How well do first-principles methods describe Y-124 (Ba2YCu4O8)?

Debye temperature. Calculations give 401 K with DFT (r2SCAN). Experiment gives 350 K (calorimetric, low-temperature specific heat), 467 K (Y124, calorimetric, effective value at 100 K, anharmonicity neglected, specific heat) and 550 K (298 K, calorimetric, effective value from heat capacity at room temperature).

Density. Calculations give 5.964 g/cm³ with DFT (PBE) and 6.15 g/cm³ with DFT (r2SCAN). Experiment gives 6.1 g/cm³.

Volume. Calculations give 13.61 Å³/atom with r2SCAN, at 300 K with vibrations, 13.41 Å³/atom with vdW-DF3-opt2, 12.68 Å³/atom with DFT (LDA), 13.64 Å³/atom with hybrid DFT (HSE06), 13.84 Å³/atom with DFT (PBE), 13.16 Å³/atom with HSE06+D3, 13.43 Å³/atom with DFT (r2SCAN), 13.26 Å³/atom with r2SCAN+D3, 13.58 Å³/atom with PBE0, 13.26 Å³/atom with vdW-DF-cx, 13.15 Å³/atom with DFT (PBEsol), 13.26 Å³/atom with revTPSS, 13.97 Å³/atom with MACE-MPA-0 (machine-learned potential) and 13.48 Å³/atom with rev-vdW-DF2. Experiment gives 13.47 Å³/atom (diffraction), 13.42 Å³/atom (11 K, diffraction) and 13.49 Å³/atom (295 K, diffraction).